First-principles data

Compound & Symmetry & Case & Theory & Remark & Highest zone-center phonon frequency [cm-1] & measured \\
\hline
rhombohedral CdZnSeTe & R3m & +2.4% biaxial strain parallel to (101̄0), zero out-of-plane strain & MACE-MPA-0 (machine-learned potential) & without LO-TO splitting & 148 & - \\
tetragonal Sr₂NbRuO₆ & I4/m & - & SevenNet-l3i5 (machine-learned potential) & without LO-TO splitting & 728 & - \\
zincite (zinc monoxide) & - & - & DFT (PBEsol) & without LO-TO splitting & 530 & highest zone-centre phonon 552 cm⁻¹ (the silent B1 mode, at 10 K, by inelastic neutron scattering, on a single crystal) \\
orthorhombic Nb₂CuAl & Pmmm & +1% equibiaxial strain in (001) & PET-MAD-S 1.6 (machine-learned potential) & without LO-TO splitting & 339 & - \\
Ca2SrSnF8 & P4mm & - & PET-MAD-S 1.6+D3(BJ) (machine-learned potential) & without LO-TO splitting & 515 & - \\
2H-carborundum & - & -1.5% equibiaxial strain in (0001) & Vashishta (force field) & without LO-TO splitting & 1028 & unstrained SiC (3-layer polytype, F-43m): highest zone-centre phonon 795 cm⁻¹ (Raman) \\
hcp La & P63/mmc & +0.8% biaxial strain in the (0001) plane & PET-OMat-S (machine-learned potential) & without LO-TO splitting & 41 & - \\
rock-salt TiN & Fm-3m & -1.2% uniaxial strain along [111] & SevenNet-0 (machine-learned potential) & without LO-TO splitting & 501 & - \\
In3GaAsSb3 & Pmm2 & - & PET-OMat-S (machine-learned potential) & without LO-TO splitting & 202 & - \\
ZrGeSiO6 & P2 & - & rigid-ion Morse (force field) & without LO-TO splitting & 1073 & - \\
InGa4AlP6 & R3 & - & DFT (PBEsol) & without LO-TO splitting & 436 & - \\
orthorhombic HfNb₃O₈ & C222 & - & PET-OMat-S (machine-learned potential) & without LO-TO splitting & 748 & - \\
trigonal ScLaAl₂O₆ & P3̄m1 & - & MACE-MPA-0 (machine-learned potential) & without LO-TO splitting & 786 & - \\
cubic indium monoarsenide & F4̄3m & +1% equibiaxial strain in (110) & SevenNet-l3i5 (machine-learned potential) & without LO-TO splitting & 196 & unstrained InAs (F-43m): highest zone-centre phonon 217 cm⁻¹ (at room temperature, by Raman scattering) \\
TiSiO4 & Cmmm & +1.6% uniaxial strain along [100] & DFT (PBE) & without LO-TO splitting & 819 & - \\
CaH₂O₂ & - & isolated sheet, biaxial strain ε∥ = +0.75% & MACE-MPA-0 (machine-learned potential) & without LO-TO splitting & 3818 & - \\
monoclinic Sr₂RuSnO₆ & C2/m & - & SevenNet-l3i5 (machine-learned potential) & without LO-TO splitting & 693 & - \\
hexagonal WMoS₄ & P6̄m2 & - & rVV10 & without LO-TO splitting & 444 & - \\
trigonal Hg₂Zn₂As₂BrCl & P3m1 & - & PET-OMAD-S (machine-learned potential) & without LO-TO splitting & 254 & - \\
rhombohedral Hg₂BiI & R3m & - & PET-MAD-S 1.6 (machine-learned potential) & without LO-TO splitting & 127 & - \\
orthorhombic AuScF₄ & Cmmm & - & PBE+D3(BJ) & without LO-TO splitting & 491 & - \\
FeNiHgPb & P4mm & - & PET-OMat-S (machine-learned potential) & without LO-TO splitting & 152 & - \\
AcH2 & Fm-3m & -2.25% uniaxial strain along [111] & r2SCAN meta-GGA & without LO-TO splitting & 968 & - \\
orthorhombic Pb₂ZrNbO₆ & Pmm2 & - & MACE-MPA-0 (machine-learned potential) & without LO-TO splitting & 620 & - \\
Sc3BSn & Pm-3m & -1% uniaxial strain along [111] & DFT (PBE) & without LO-TO splitting & 475 & - \\
rhombohedral HgLaTe₂ & R3̄m & - & DFT-LDA & without LO-TO splitting & 138 & - \\
YAlN2 & P4/mmm & on the lattice of YScN2 & PET-MAD-S 1.6 (machine-learned potential) & without LO-TO splitting & 534 & - \\
zinc-blende GaN & F-43m & -0.75% biaxial strain in the (001) plane & DFT (PBE) & without LO-TO splitting & 525 & unstrained GaN (F-43m): highest zone-centre phonon 552 cm⁻¹ \\
tetragonal CsAgO & I4/mmm & initial structure: I4/mmm & DFT (PBEsol) & without LO-TO splitting & 503 & - \\
rhombohedral potassium bismuth disulfide & R3̄m & - & PBE+D4 & without LO-TO splitting & 253 & - \\
monoclinic Mg₂CdZnSe₄ & Pm & - & DFT (PBE) & without LO-TO splitting & 280 & - \\
hexagonal tantalum(IV) telluride & P6₃/mmc & - & PBE+D3(BJ) & without LO-TO splitting & 218 & - \\